N12 gives B2Al4P5As (space group P3m1) (+1.5% biaxial strain in the (0001) plane) a theoretical direct gap E_g,dir of 0.748 eV.
As measured, unstrained Cu2ZnSnSe4 (I-42m) has a volume of 22.93 Å³/atom (diffraction). PET-MAD-S 1.6 (machine-learned potential) predicts that kesterite Cu2ZnSnSe4 (space group I-4) (-1% biaxial strain in the (001) plane) has an average volume per atom of 23.0 Å3/atom.
SCAN+rVV10 gives Al6ScZr2 (space group P6/mmm) a DOS within ~0.2 eV of E_F of 0.352 states/eV per atom.
DFT-r2SCAN gives Na2TaNb5O16 (space group P1) an electron band mass of 1.51 m0.
MS1 predicts that C3Ge7Si4 (space group R3m) has a theoretical bandgap energy of 0.00 eV.
PET-OMAD-S+D3(BJ) (machine-learned potential) gives BiSbSTe2 (space group Cm) an average volume per atom of 27.9 Å3/atom.
DFT-PBEsol predicts that CuNb2Sn (space group P4/mmm) has a frequency of the lowest Γ-point optical mode (negative values denote imaginary frequencies) of 126.9 cm-1, a ρ_ab (phonon-limited, 300 K) of 14.76 micro-ohm cm, a c-axis electron-phonon resistivity at 300 K of 18.24 micro-ohm cm and an electron mean free path λ (300 K) of 8.657 nm.
MS0 gives CdSSeZn (space group Pmc2_1) an E_form of -0.69 eV per atom.
DFT-r2SCAN gives GaAl3As4 (space group P2/m) an a-axis lattice constant of 5.984 Å, a unit cell dimension b of 3.758 Å, a cell length c of 6.536 Å, a crystallographic density D_x of 5.088 g cm⁻³, an average distance from each atom to its closest neighbor of 2.627 Å and a cell angle beta (conventional cell) of 90.08 deg.
DFT-PBEsol gives H6Mg2Sr (space group P4/mmm) (pressurized to 12 GPa) a theoretical bandgap energy of 2.32 eV.
DFT-HSE06 predicts that Ag2AuIn (space group R3m) (at the lattice parameters of Ag2ZnIn) has a theoretical bandgap energy of 0.00 eV.
PBEsol+SOC predicts that CoGaNi2 (space group P4/mmm) has a theoretical bandgap energy of 0.00 eV.
DFT-HSE06 predicts that RuSi2 (space group Fm-3m) has an average volume per atom of 14.7 Å3/atom.
PET-MAD-S 1.6 (machine-learned potential) predicts that LuTeF (space group R-3m) (remark: without LO-TO splitting) has a highest optical phonon frequency at Γ of 422 cm-1.
DFT-HSE06 predicts that Mg4NbO5 (space group I4/m) has a DOS within ~0.4 eV of E_F of 0.185 states/eV per atom.
PET-MAD-S 1.6+D3(BJ) (machine-learned potential) gives BrHISc (space group P6_3mc) an average volume per atom of 21.2 Å3/atom.